Computed values

We ran GFN1-xTB (tight binding) on In₄NPAs₂ (#160) (-1% strain applied along the [11̄00] axis) and found that its strain energy is 0.425 meV/atom and its longitudinal stress in uniaxial tension (+) or compression (−) is -0.492 GPa.
We ran BLYP on Sc₃Ni₂Zn intermetallic (#123) (+1.2% biaxial strain parallel to (100)) and found that its density of states within about 0.2 eV of the Fermi energy is 0.746 states/eV per atom, its strain energy is 2.435 meV/atom and its mean in-plane stress (negative in compression) is 1.788 GPa.
When the rubidium gallium germanide RbGaGe (#194) is calculated with DFT-HSE06, the volumetric mass density is 4.123 g/cm^3, the average nearest-neighbor distance is 2.912 Å, the lattice constant a is 4.262 Å, the lattice parameter c is 11.67 Å and the Rb-site bond length averaged over the 12 nearest neighbours is 3.816 Å.
We ran DFT-r2SCAN on CaTiF6 (Fm-3m) (-1% uniaxial strain along [110]) and found that its calculated VBM–CBM gap is 5.39 eV.
We ran PBEsol+D3(BJ)-ATM on Al₃BN₃P (#156) and found that its calculated VBM–CBM gap is 1.43 eV.
We ran revTPSS on Sc2IrCu (Fm-3m) (+0.8% biaxial strain in the (110) plane) and found that its calculated VBM–CBM gap is 0.00 eV.
We ran SCAN on B₃N₂As (#119) (+1.5% strain applied along the [110] axis) and found that its strain energy is 2.567 meV/atom and its longitudinal stress in uniaxial tension (+) or compression (−) is 7.028 GPa.
When YPdSn (P-62m) is calculated with SevenNet-l3i5 (machine-learned potential), the lowest optical phonon frequency at Γ (imaginary shown as negative) is 64.64 1/cm.
When the hafnium niobium carbide Hf₃NbC₄ (#65) is calculated with DFT-PBEsol, the bulk modulus B0 is 268 GPa.
We ran MACE-MPA-0+D3(BJ) (machine-learned potential) on the copper tin sulfide Cu₂SnS₃ (#9) (+0.5% strain applied along the [001] axis) (remark: without LO-TO splitting) and found that its ω_max(Γ) is 349 1/cm.
When CdMg₃S₃Se (#25) is calculated with DFT-r2SCAN, the enthalpy of formation is -1.40 eV atom⁻¹.
When the lanthanum palladium iridium germanide LaPdIrGe₂ (#119) (keeping the LaCoIrGe₂ lattice) is calculated with DFT-PBEsol, the ρab (phonon-limited, 300 K) is 52.62 μΩ cm, the phonon contribution to the c-axis resistivity at 300 K is 34.22 μΩ cm, the electron-phonon interaction constant lambda is 0.589 and the electron MFP at 300 K is 4.061 nm.
We ran r2SCAN+rVV10 on BaCuZnIn intermetallic (#160) and found that its density of states within about 0.2 eV of the Fermi energy is 0.678 states/eV per atom and its average vF is 4.356 10⁵ m/s.
We ran mBEEF on Be₄SeTe₃ (#115) (under 6 GPa) and found that its volume per atom is 19.4 A^3/atom.
When Zr₂AgCd intermetallic (#123) (keeping the Zr₂AgZn lattice) is calculated with SOGGA (remark: doubtful), the density of states within about 0.2 eV of the Fermi energy is 1.021 states/eV per atom.
We ran DFT-PBEsol on the rubidium potassium magnesium hydride RbKMgH₄ (#107) (under 5 GPa) and found that its ε(0) is 6.6.
We ran DFT-PBEsol on the cesium gold cadmium selenide CsAuCdSe₂ (#67) (+1.5% biaxial strain parallel to (001)) and found that its ε(0) is 12.1.
When MgTiRhGa intermetallic (#216) is calculated with PET-OMAD-S+D3(BJ) (machine-learned potential), the volume per atom is 14.2 A^3/atom.
When MgHfCu2 (P4/mmm) is calculated with HSE03, the calculated VBM–CBM gap is 0.00 eV.
When VZnAl₂ intermetallic (#119) is calculated with DFT-HSE06 (remark: without LO-TO splitting), the ω_max(Γ) is 368 1/cm.
When Hf₂RuZn intermetallic (#123) is calculated with DFT-PBEsol, the density of states within about 0.2 eV of the Fermi energy is 0.388 states/eV per atom, the average vF is 3.529 10⁵ m/s, the shear modulus (VRH average) is 70.89 GPa, the polycrystalline Young's modulus (Hill) is 185.3 GPa, the elastic constant C11 is 265.0 GPa and the elastic constant C12 is 113.8 GPa.
When TiSeTe (#186) is calculated with r2SCAN+rVV10 (remark: without LO-TO splitting), the ω_max(Γ) is 306 1/cm.
When the rubidium gold telluride RbAu₃Te₂ (#164) is calculated with DFT-PBEsol, the volume per atom is 31.9 A^3/atom.
When the titanium nitride Ti₃N₂ (#160) (keeping the Hf₃N₂ lattice) is calculated with DFT-r2SCAN (remark: doubtful), the ρab (phonon-limited, 300 K) is 305.3 μΩ cm, the phonon contribution to the c-axis resistivity at 300 K is 336.0 μΩ cm, the electron-phonon interaction constant lambda is 1.688 and the electron MFP at 300 K is 0.794 nm.
When Sr2Ni3 (Immm) is calculated with DFT-r2SCAN, the bulk modulus B0 is 49 GPa.
We ran DFT (LDA) on Co₃Ni intermetallic (#221) and found that its calculated VBM–CBM gap is 0.00 eV.
We ran DFT-r2SCAN on the zirconium silicide ZrSi (#216) and found that its volumetric mass density is 3.500 g/cm^3, its average nearest-neighbor distance is 2.639 Å, its lattice constant a is 6.095 Å and its d_min(Zr–any atom) is 2.639 Å. As measured, ZrSi (orthorhombic) has a density of 5.66 g/cm³.
We ran r2SCAN+rVV10+SOC on Mg₃Hg₅S₆Se₂ (#156) and found that its enthalpy of formation is -0.76 eV atom⁻¹.
When NbCuRhAl (P4mm) is calculated with PET-MAD-S 1.6 (machine-learned potential), the lowest optical phonon frequency at Γ (imaginary shown as negative) is 124.8 1/cm.
When LaGeN₂F (#63) (-2.4% strain applied along the [100] axis) is calculated with DFT-PBEsol, the volume per atom is 15.1 A^3/atom.
When BiCuSeO (#129) (under 6 GPa) is calculated with M05-2X, the calculated VBM–CBM gap is 4.31 eV. In experiments on BiCuSeO (tetragonal ZrSiCuAs-type, P4/nmm) at ambient pressure, the band gap is 0.84 eV (powder, UV-Vis-NIR diffuse reflectance).
When rhombohedral Sb (#166) is calculated with DFT-PBEsol, the volume per atom is 29.9 A^3/atom. Experiment gives Sb (R-3m) a volume of 30.20 Å³/atom (diffraction).